DFT results

crystal, symmetry, system, method, remark, calculated band gap [eV], measured
BaBiO2Cl, Cmcm, "(100) face, 5.8-Å-thick slab", r2SCAN+D3(BJ), -, 3.13, "bulk BaBiO2Cl (Cmcm): band gap = 3.71 eV (powder, UV-vis diffuse reflectance)"
Sc2AlN3, I4/mmm, -, DFT-LDA, -, 0.19, -
CdZnAl2Ga2O8, Imm2, -, DFT (PBEsol), -, 2.53, -
RuZr, -, "thin film exposing the (110) face, approx. thickness 11 Å, Co instead of the outermost Ru", PBE+SOC, -, 0.00, -
ZnSnBr6, -, ultrathin sheet, HSE06@PBE, -, 3.22, -
defect chalcopyrite CdAl2Te4, I-4, -, PBEsol0, -, 3.08, -
SiH, P-3m1, -, PBE0@PBE, "doubtful: differences from other cells or methods may come from unequal k-meshes, smearings or other settings", 3.37, -
KInTe2, I4/mcm, "(101) face, 5.7-Å-thick slab", HSE06@PBE, -, 2.48, -
In2NAs, P3m1, -, PBEsol+D3(BJ), -, 0.00, -
rock-salt CaSe, Fm-3m, "(001) surface, 5.9 Å film", DFT (PBEsol), -, 2.32, "bulk CaSe (NaCl type, Fm-3m): band gap = 3.85 eV (single crystal, 2 K, indirect, X conduction band to Gamma valence band)"
AgAlW2O8, P2/c, -, DFT (PBEsol), -, 2.00, -
Ga3Se2S, Cm, "sheet, 1 layer", PBEsol+D3(BJ), -, 2.08, -